Computed values

According to r2SCAN+rVV10, Ag1 S6 Ti3 in No. 148 has an E_f of -1.36 eV atom⁻¹.

According to r2SCAN+rVV10, La2NCl in R-3m has a calculated Eg of 0.00 eV.

According to a calculation of effective masses (r2SCAN on HSE06's structure, without spin-orbit coupling), cadmium tellurate in No. 13 has an average hole effective mass (r2SCAN) of 2.17 m_0, a conduction-band density of states effective mass of 0.27 m_0, a lightest principal electron mass of 0.23 m_0, a heaviest principal electron mass of 0.32 m_0, a CB to CB+1 separation ΔE at the CBM k-point of 3.48 eV and a density of states effective mass of holes mdh of 2.00 m_0.

According to r2SCAN+rVV10, Cs2NaSbCl6 double perovskite has a ρ of 3.40 g/cm3, an energy relative to competing phases of -4 meV per atom and a cohesive energy Ec of 3.20 eV atom⁻¹.

At the a Pourbaix diagram (r2SCAN, with tabulated energies of ions and oxides) level, Au2 In1 Li4 Sn1 in No. 115 (pH: 7) shows an energy above the Pourbaix hull at pH = 7 and E = 1.23 V of 2.79 eV atom⁻¹, a proportion of atoms other than O and H forming aqueous or gaseous species at 1.23 V and pH 7 of 50 % and a volume of O-bearing solid corrosion products normalized to the volume of material consumed (pH 7, 1.23 V) of 0.7.

At the r2SCAN+rVV10 level, H5 La1 Rh1 in No. 71 shows a total magnetic moment per atom of 0.00 Bohr magnetons per atom.

According to r2SCAN+rVV10, Zn(NH3)CN2 in No. 19 has a ρ of 2.45 g/cm3 and a cohesive energy Ec of 4.12 eV atom⁻¹.

According to DFT-r2SCAN, Li2In3Al in Pmma has an atomic volume of 20.9 Å3/atom.

At the a learned potential, at 300 K with vibrations, on a structure that the potential relaxed and DFT didn't level, TaNbP8 in C2 shows a volume at room temperature from a machine-learned potential including vibrational effects of 17.14 Å3/atom.

According to DFT-HSE06, Rb2TlH3S3 in Cm has a calculated Eg of 2.57 eV.

At the DFT-r2SCAN level, Cu2 La1 O6 Sr1 in No. 225 shows an rms group velocity of electrons at the Fermi energy of 6.64 10⁵ m/s.

According to DFT-r2SCAN, F4 Li2 Mg1 in No. 227 has a static dielectric constant of 7.2.